Simulation summary

r²SCAN+rVV10 gives CuBiSe2 (Pnma) a CBM effective mass of 0.46 m0.

r²SCAN gives AlPt6La2Si (Pmmn) a DOS at the Fermi level of 0.47 per eV per atom.

r²SCAN gives In2CuBa (Cmcm) a R(450 nm) of 50 %, a R(550 nm) of 49 %, a R(633 nm) of 52 % and a R(650 nm) of 53 %.

r²SCAN gives TcAlLi4O6 (C2) a magnetic moment of 0.17 μB per atom.

r²SCAN gives RuNiNb6 (Pm-3) an intraband plasma frequency of 3.25 eV, a Fermi velocity vF (rms) of 2.80 ×10⁵ m/s, a ρλ of 14.6 ×10⁻¹⁶ Ω m² and a transport spin polarization Pt of -10 %.

r²SCAN gives Zn10YSr (Pmmm) an average Bader volume of Sr of 18.6 Å3, an average Bader volume of Y of 16.8 Å3 and an average Bader volume of Zn of 17.3 Å3.

r²SCAN gives NpCrLa2S6 (P21/c) a calculated energy band gap of 0.20 eV.

r²SCAN+rVV10 gives C19H16ClNO2 (P-1) a magnitude of CQ(Cl) of 68.8 MHz and a highest ν_NQR(Cl) of 34.5 MHz.

r²SCAN+rVV10 predicts that Sm3TiSb5 (P63/mcm) has an Im ε_inter at ħω = 0.5 eV of 25, an Im ε_inter at ħω = 0.75 eV of 31, an Im ε_inter at ħω = 1 eV of 23, an Im ε_inter at ħω = 1.25 eV of 19, an Im ε_inter at ħω = 1.5 eV of 24 and an Im ε_inter at ħω = 2 eV of 23.

r²SCAN+rVV10 predicts that NbTiTe4 (C2/m) has an avg. Im ε_inter for λ from 800 to 2500 nm of 19.

r²SCAN+rVV10 shifted to the HSE06 gap gives C13H19NO (Cc) a refractive index in the long-wavelength limit of 1.64, an ε_inf of 2.69, a real refractive index (589 nm) of 1.66, an optical birefringence (λ → ∞) of 0.058, an optical anisotropy Δn (589 nm) of 0.062 and an Abbe value of 51.

r²SCAN+U gives NiAgYF6 (P-31c) a CBM effective mass of 0.59 m0.

r²SCAN shifted to the HSE06 gap gives Li3PO4 (Pnma) a refractive index in the long-wavelength limit of 1.55, an ε_inf of 2.41, a real refractive index (589 nm) of 1.56, an optical birefringence (λ → ∞) of 0.002, an optical anisotropy Δn (589 nm) of 0.002 and an Abbe value of 86. Experiment gives Li3PO4 (Pnma) a refractive index of 1.55 (powder, at 589 nm, least principal value, grain immersion in white light).

r²SCAN+rVV10 shifted to the HSE06 gap predicts that BaCaS2 (R-3m) has a refractive index in the long-wavelength limit of 2.14, an ε_inf of 4.57, a real refractive index (589 nm) of 2.23, an optical birefringence (λ → ∞) of 0.013, an optical anisotropy Δn (589 nm) of 0.020 and an Abbe value of 16.

r²SCAN predicts that FeRh2Pt (P4/mmm) has a calculated band-gap energy (incl. SOC) of 0.00 eV.

r²SCAN predicts that Al3PdRhNiZr3 (P-6) has a cell volume per atom of 16.9 Å³/atom.

r²SCAN gives PdNiMg2 (P4/mmm) a DOS at the Fermi level of 0.34 per eV per atom.

r²SCAN predicts that Al9Sr4Ba (R-3m) has a calculated energy band gap of 0.00 eV.

r²SCAN predicts that Ta5Ru4Rh (P4/mmm) has a shear modulus G of 85.8 GPa, an elastic modulus (E) of 232 GPa, a ν of 0.35, a density ρ of 14.8 g/cm^3, a B of 259 GPa and an elastic anisotropy (universal index) of 0.24.

r²SCAN+rVV10 predicts that ScLaRb2Se4 (P2/m) has an average net Bader charge per Rb atom of 0.78 e, an average net Bader charge per La atom of 1.84 e, an average net Bader charge per Sc atom of 1.84 e and an average net Bader charge per Se atom of -1.31 e.

r²SCAN+rVV10 predicts that Ac2PrCs3Se6 (C2/m) has an average Bader volume of Cs of 39.7 Å3, an average Bader volume of Pr of 21.4 Å3, an average Bader volume of Ac of 26.3 Å3 and an average Bader volume of Se of 41.8 Å3.

r²SCAN predicts that Ga3MgSr2 (Fmmm) has an average net Bader charge per Sr atom of 1.32 e, an average net Bader charge per Mg atom of 1.12 e and an average net Bader charge per Ga atom of -1.25 e.

r²SCAN predicts that AlGa2Cu8 (C2/m) has an unscreened Drude ħω_p of 7.83 eV, a smallest eigenvalue of the unscreened plasma frequency tensor of 7.28 eV, a first (lowest) plasmon energy of 16.59 eV, a localised surface plasmon Q factor (−ε1/ε2) for 633 nm light of 1.1, a solar absorptance αs (opaque) of 23 % and a T_vis of a 10 nm film of 34 %.

r²SCAN+rVV10 shifted to the HSE06 gap gives C12H14Cl2N4Pd2 (P21/c) a refractive index in the long-wavelength limit of 2.15, an ε_inf of 4.64, a real refractive index (589 nm) of 2.81, an optical birefringence (λ → ∞) of 0.683, an optical anisotropy Δn (589 nm) of 1.697 and an optical absorption edge at 1 μm⁻¹ (direct transitions only) of 2.23 eV.

r²SCAN+rVV10 predicts that C6H7NS (P-1) has an electron effective mass mn* (density of states) of 5.7 m0, a CB effective density of states at 300 K of 3.4e+20 per cm³, a ΔE to next CB of 0.00 eV, a mh of 23 m0, a DOS effective mass m*_DOS (holes) of 10 m0 and an effective density of states in the valence band at 300 K of 8.1e+20 per cm³.

HSE06 predicts that Pb2BaP2 (R-3m) has a calculated energy band gap of 0.40 eV.

r²SCAN gives Re2LiCsO8 (P-3m1) a cell volume per atom of 19.1 Å³/atom.

r²SCAN gives Ni14TaTi (P4/mmm) a Fermi-level DOS projected onto Ti 3d orbitals (per eV per Ti atom) of 0.24, a Fermi-level DOS projected onto Ta 5d orbitals (per eV per Ta atom) of 0.26 and a Fermi-level DOS projected onto Ni 3d orbitals (per eV per Ni atom) of 0.76.

r²SCAN+U gives WNiMg2O6 (P21/c) an E_form of -2.34 eV per atom.

r²SCAN predicts that SnNiLa4 (P21/m) has a density of states at the Fermi level with spin-orbit coupling of 0.68 per eV per atom.

r²SCAN+rVV10 predicts that KCaDyCl6 (P-31c) has an energy offset between the first and second valence bands of 0.00 eV.

r²SCAN gives UCaBa2O6 (C2/m) a number of electrons in occupied 5p states per Ba atom of 5.9, a centre of gravity of the occupied Ba 5p states with respect to the top of the valence band of -10.78 eV, a number of electrons in occupied 6d states per U atom of 1.8, a centre of gravity of the occupied U 6d states with respect to the top of the valence band of -2.78 eV, a number of electrons in occupied 5f states per U atom of 2.5 and a centre of gravity of the occupied U 5f states with respect to the top of the valence band of -1.63 eV.